Cd$_{5}$ZnTe$_{6}$ (space group P3m1), biaxial ε$_{∥}$ = +2.25%, (11$\bar{2}$0) plane; PBE0@PBE; theoretical energy band gap 2.03 eV
Si3N4 (space group Fd-3m), on the lattice of Ge3N4; revPBE+D3(BJ); theoretical energy band gap 2.75 eV [experiment: unstrained Si3N4 (amorphous): band gap = 5.0 eV (298 K)]
BaAlBO$_{3}$F$_{2}$ (space group P$\bar{6}$2c), +1.5% uniaxial strain parallel to [0001]; WC (remark: doubtful); reciprocal of the direction-averaged inverse hole effective mass 4.967 m_0
SnSi$_{2}$ (space group Cm); DFT (r2SCAN); theoretical lowest direct bandgap 0.770 eV
ordered In$_{0.5}$Ga$_{0.5}$P (space group P3m1); PBE0@PBE; theoretical lowest direct bandgap 2.172 eV [experiment: In0.5Ga0.5P (alloy, F-43m): band gap = 1.9 eV (295 K)]
Mg3CdS4 (space group P-43m), -4.5% biaxial strain in the (111) plane; DFT-PBEsol; electron band mass 0.23 m_0
wurtzite BP; DFT (r2SCAN); a-axis length 3.188 Å; length of lattice vector c 5.290 Å; mass per unit volume 2.981 g/cm3; average nearest-neighbor distance ⟨d$_{NN}$⟩ 1.957 Å; shortest center-to-vertex distance in the P coordination polyhedron 1.957 Å; distance from phosphorus to the furthest atom in its first coordination sphere 1.979 Å [experiment: BP (sphalerite, F-43m): density = 2.97 g/cm³ (theoretical (X-ray) density)]
CoNi3GeSi3 (space group Pm); PET-OMat-S (machine-learned potential); frequency of the lowest Γ-point optical mode (negative values denote imaginary frequencies) 137.1 cm^-1
KAg$_{2}$AsO$_{4}$ (space group I$\bar{4}$2m), +1.5% uniaxial strain parallel to [110]; DFT-PBE; mean atomic volume 16.2 Å^3/atom [experiment: unstrained KAg2AsO4 (I-42m): volume = 15.42 Å³/atom (293 K, diffraction)]
ordered ZnS$_{0.5}$Te$_{0.5}$ (space group P$\bar{4}$m2), biaxial ε$_{∥}$ = -3%, (001) plane; DFT-PBE; E$_{strained}$ − E$_{unstrained}$ 11.15 meV per atom; mean in-plane normal stress in the tension-positive convention -2.446 GPa
AuCuIn$_{2}$O$_{4}$ (space group C2/m), [100] axis strained by -2.4%, remaining dimensions unchanged; DFT-PBEsol; E$_{strained}$ − E$_{unstrained}$ 9.063 meV per atom; σ (uniaxial, tension positive) -8.228 GPa
Li$_{3}$Ag (space group Fm$\bar{3}$m); DFT (LDA); mean atomic volume 15.1 Å^3/atom
YAl2N3 (space group Cmc21), +1% uniaxial strain along [010]; DFT-PBEsol; a-axis length 10.08 Å; unit-cell parameter b 5.805 Å; length of lattice vector c 5.092 Å; mass per unit volume 4.121 g/cm3; average nearest-neighbor distance ⟨d$_{NN}$⟩ 1.951 Å; shortest center-to-vertex distance in the Y coordination polyhedron 2.250 Å
MoZn$_{3}$ (space group Pm$\bar{3}$m); PET-OMat-S (machine-learned potential); mean atomic volume 14.5 Å^3/atom
SiZrO4 (space group I-4m2), -3.6% biaxial strain in the (001) plane, other dimensions held; SevenNet-l3i5 (machine-learned potential); frequency of the lowest Γ-point optical mode (negative values denote imaginary frequencies) 100.5 cm^-1
Cs$_{2}$PbSnI$_{6}$ (space group P4/m), biaxial ε$_{∥}$ = -3%, (001) plane; DFT-PBEsol; mean atomic volume 44.2 Å^3/atom